We ran DSH on GeF2 [P212121] and found that its calculated widest band gap in the vicinity of the Fermi level is 6.663 eV and its calculated energy gap between occupied and unoccupied states is 6.663 eV.
When a neutral O vacancy (Vac<sub>O</sub>) (site 2 of 2) in ScVO<sub>3</sub> [Pnma, No. 62] (periodic cell with 40 atoms) is calculated with LC-ωPBE, the calculated widest band gap in the vicinity of the Fermi level is 6.353 eV, the calculated energy gap between occupied and unoccupied states is 6.353 eV, the net μ<sub>spin</sub> per cell is 16 Bohr magnetons and the largest atomic spin magnetic moment is 1.626 Bohr magnetons.
We ran HSE06 on substitutional Zn on the Cu site (ZnCu) in KNaCuAs [P2<sub>1</sub>/m, No. 11] (on 1 of 8 sublattice sites) and found that its calculated widest band gap in the vicinity of the Fermi level is 1.278 eV and its calculated energy gap between occupied and unoccupied states is 0.000 eV.
When scheelite-type CaMoO4 [I41/a] is calculated with evGW0@r2SCAN, the calculated widest band gap in the vicinity of the Fermi level is 6.088 eV and the calculated energy gap between occupied and unoccupied states is 6.088 eV. When CaMoO4 (I41/a) is measured, the band gap is 3.79 eV (tetragonal scheelite, powder, UV-vis diffuse reflectance).
We ran r2SCAN on substitutional K on the Cs site (KCs) in Cs<sub>2</sub>SbOF<sub>5</sub> [I4mm, No. 107] (on 1 of 8 sublattice sites) and found that its calculated widest band gap in the vicinity of the Fermi level is 3.928 eV and its calculated energy gap between occupied and unoccupied states is 3.928 eV.
We ran HSE06 on Fe substituting for V (10-fold site) in SrV3O7 [Pmmn] (16.7% Fe) and found that its calculated widest band gap in the vicinity of the Fermi level is 2.099 eV, its calculated energy gap between occupied and unoccupied states is 2.099 eV, its net μ<sub>spin</sub> per cell is 9 Bohr magnetons and its largest atomic spin magnetic moment is 3.732 Bohr magnetons.
When neutral Te on the Zn site (TeZn) (next to 2 S, 1 Se and 1 Te) in Zn<sub>5</sub>SSe<sub>3</sub>Te [P1, No. 1] (periodic cell with 30 atoms) is calculated with sX-LDA, the calculated widest band gap in the vicinity of the Fermi level is 0.960 eV and the calculated energy gap between occupied and unoccupied states is 0.960 eV.
We ran r2SCAN+D3(BJ) on Sr2NbN3 [C2/c] and found that its calculated widest band gap in the vicinity of the Fermi level is 2.659 eV and its calculated energy gap between occupied and unoccupied states is 2.659 eV.
We ran HSE06 on a neutral native Sr interstitial (Sr<sub>i</sub>) in Cs<sub>2</sub>Sr<sub>2</sub>AsSb [P4mm, No. 99] (periodic cell with 24 atoms) and found that its calculated widest band gap in the vicinity of the Fermi level is 1.004 eV and its calculated energy gap between occupied and unoccupied states is 0.712 eV.
We ran HSE06 on Fr2PtCl6 [Fm-3m, no. 225] and found that its calculated widest band gap in the vicinity of the Fermi level is 3.478 eV and its calculated energy gap between occupied and unoccupied states is 3.478 eV.
We ran r2SCANh on AsSBr [P2<sub>1</sub>/m, No. 11] and found that its calculated widest band gap in the vicinity of the Fermi level is 1.890 eV and its calculated energy gap between occupied and unoccupied states is 1.890 eV. In experiments on AsSBr (phase not stated), the band gap is 2.5 eV (temperature dependence of conductivity).
We ran M06-SX on Mn substituting for Sb in tetradymite-type Sb2SeTe2 [R-3m] (1 in 14) (remark: doubtful: the moment doesn't fit the electron count, so bands are partly filled on this k-mesh) and found that its calculated widest band gap in the vicinity of the Fermi level is 0.496 eV, its calculated energy gap between occupied and unoccupied states is 0.000 eV, its net μ<sub>spin</sub> per cell is 4.25 Bohr magnetons and its largest atomic spin magnetic moment is 4.452 Bohr magnetons. As measured, undoped Sb2SeTe2 (R-3m) has a band gap of 0.34 eV (296 K, optical transmission).
We ran DD-PBE0 on BiGaTeO<sub>6</sub> [P312, No. 149] and found that its calculated widest band gap in the vicinity of the Fermi level is 3.990 eV and its calculated energy gap between occupied and unoccupied states is 3.990 eV. In experiments on it, the band gap is 3.49 eV (298 K, UV-vis diffuse reflectance).
We ran PBE0 on substitutional S on the Te site (STe) (site 4 of 5) in Pb<sub>5</sub>Cd<sub>2</sub>Se<sub>2</sub>Te<sub>5</sub> [Cm, No. 8] (on 1 of 15 sublattice sites) and found that its calculated widest band gap in the vicinity of the Fermi level is 1.483 eV and its calculated energy gap between occupied and unoccupied states is 1.483 eV.
We ran DD-r2SCANH on Y2Se3 [C2/m] and found that its calculated widest band gap in the vicinity of the Fermi level is 2.481 eV and its calculated energy gap between occupied and unoccupied states is 2.481 eV.
We ran r2SCAN+D3(BJ) on stannite Cu2CdSnSe4 [I-42m] and found that its calculated widest band gap in the vicinity of the Fermi level is 0.515 eV and its calculated energy gap between occupied and unoccupied states is 0.017 eV. When it is measured, the band gap is 0.96 eV (tetragonal).